First-principles data

3R-MoSSe (R3m), +2% biaxial strain in the (0001) plane | PBE+D3(BJ) | harmonic average of the effective mass of holes over crystal directions: 0.664 mₑ | elastic strain energy: 10.60 meV atom⁻¹ | average in-plane normal stress (+ tensile, − compressive): 4.646 GPa
HfZrCN (P3m1) | rSCAN | volume per atom: 12.6 A^3/atom
trigonal VW3CN3 (P3m1) | r2SCAN (remark: doubtful: it includes the strain energy of another functional's geometry) | ΔEf: -0.46 eV atom⁻¹
hexagonal NbMo3N4 (P-6m2) | PET-MAD-S 1.6 (machine-learned potential) | ΔEf: -0.71 eV atom⁻¹
cubic TaRu3 (Pm-3m) | PBEsol | volume per atom: 14.3 A^3/atom
tetragonal V2O5 (I4/mmm), at 16 GPa | SevenNet-0 (machine-learned potential) | volume per atom: 14.1 A^3/atom; vs experiment: V2O5 (Pmmn) at ambient pressure: volume 12.91 Å³/atom (diffraction)
orthorhombic Li2NiP2O7 (Imma) | PBE | crystallographic density Dx: 2.751 g/cm3 | avg. NN distance rNN: 1.644 Å | unit-cell parameter a: 6.467 Å | length of lattice vector b: 13.04 Å | c: 7.057 Å | avg. NN distance at the Ni site (4 neighbors): 1.900 Å
trigonal YCuTe2 (P3m1) | PET-MAD-S 1.6+D3(BJ) (machine-learned potential) (remark: without LO-TO splitting) | maximum zone-center phonon frequency (no LO-TO splitting): 192 cm-1
rhombohedral Cs2TeCl3I3 (R3m) | r2SCAN | electron effective mass m*: 0.48 mₑ
CdSnBr6, 2D form | LDA+U | E_vac − E_VBM: 7.21 eV
SrHfO3 (P4/mbm) | PBEsol | energy per atom referenced to the Pm-3m structure: -24.71 meV atom⁻¹
trigonal VHfTaSe6 (P3m1), +3% biaxial strain in the (0001) plane | LDA | electronic density of states near the Fermi level (within about 0.2 eV): 0.509 states/eV per atom | spin polarization P close to the Fermi level: 37.01 % | max. atomic spin moment ms: 1.178 Bohr magnetons